Computed values

HSE06 hybrid DFT gives ZrTiN2O (C2/m) an atomic volume of 12.1 A^3/atom.
r²SCAN+rVV10 predicts that CdHg5S2Te4 (P3m1) has an atomic volume of 31.5 A^3/atom.
HSE06 hybrid DFT gives NbPtCu (P-6m2) a DOS within ~0.2 eV of EF of 0.572 states/eV per atom, a ⟨vF⟩ of 5.850 10⁵ m/s, a G_VRH of 74.66 GPa, a modulus of elasticity (Hill average) of 201.3 GPa, a C11 of 355.0 GPa and a C12 of 204.6 GPa.
TASK predicts that Cd₄MnSeTe₄ (No. 160) (remark: not the ground state) has a maximum site-projected spin moment of 4.569 Bohr magnetons.
r²SCAN+SOC gives MgZnZr2Bi2 (Imma) an enthalpy of formation of -0.34 eV/atom.
RS-DDH predicts that Al₃As₂Sb (No. 156) (+2% biaxial strain in the (0001) plane) has a calculated Eg of 1.16 eV.
r²SCAN+SOC predicts that MgZr₃Pt₂AgAl₂ (No. 38) has a DOS within ~0.2 eV of EF of 0.352 states/eV per atom.
r2SCAN meta-GGA gives Ti₄C₃N (No. 65) an atomic volume of 10.0 A^3/atom.
PBEsol+DMFT gives CaCrMnP₂ (No. 119) (-3% biaxial strain in the (100) plane) a max. long-lived d moment (PM state) of 1.382 Bohr magnetons, a largest equal-time local magnetic moment of any d shell of 2.278 Bohr magnetons and an effective mass enhancement of 2.773.
HSE06 hybrid DFT predicts that YScIn (No. 129) has a DOS within ~0.2 eV of EF of 0.760 states/eV per atom.
HSE06 hybrid DFT gives perovskite bismuth indate (No. 33) a calculated min. direct gap of 4.299 eV.
DFT (PBEsol) predicts that In₄Al₃Sb₇ (No. 160) has an enthalpy of formation of -0.08 eV/atom.
DFT (PBEsol) gives LaAgCdP2 (P3m1) a mh* (harmonic average over directions) of 0.238 mₑ, a G_VRH of 38.96 GPa, a modulus of elasticity (Hill average) of 101.0 GPa, a C11 of 154.2 GPa and a C12 of 50.12 GPa.
MS1 predicts that TlTeS (P1) (remark: doubtful) has a CBM effective mass of 0.31 mₑ.
HSE06 hybrid DFT gives Ta₃B₄ (No. 71) an atomic volume of 10.3 A^3/atom. Experimentally, it has a volume of 10.30 Å³/atom (diffraction).
r²SCAN+rVV10 predicts that α-dibismuth tritelluride (+1.5% uniaxial strain along [11-20]) has a strain energy of 1.204 meV per atom and a uniaxial stress (+ tensile, − compressive) of 0.733 GPa.
RPA@r²SCAN gives ordered IrIn₀.₅Ga₀.₅ (No. 123) an enthalpy of formation of -0.32 eV/atom.
DFT (PBEsol) gives SrYAl₂ (No. 38) a lowest zone-center optical phonon frequency (negative if imaginary) of 105.4 cm-1.
DD-RSH-CAM predicts that MgZn₅S₃Se₃ (No. 156) (+2.4% biaxial strain in the (0001) plane, other dimensions held) has a calculated min. direct gap of 3.265 eV.
PET-OMat-S+D3(BJ) (machine-learned potential) gives SbAsSSe₂ (No. 12) an enthalpy of formation of -0.22 eV/atom.
DFT (PBEsol) gives In₄As₃Bi (No. 38) (remark: without LO-TO splitting) an ω_max(Γ) of 208 cm-1.
r²SCAN+D4 predicts that CaHOF (No. 160) has an atomic volume of 13.6 A^3/atom.
r²SCAN+SOC gives SnBi₄S₇ (No. 164) (remark: doubtful: the gap is so narrow that the bands may be inverted) a CBM effective mass of 0.25 mₑ.
DFT (PBEsol) predicts that Ba₃Ca₃SeS₅ (No. 8) has a bulk modulus B0 of 51 GPa.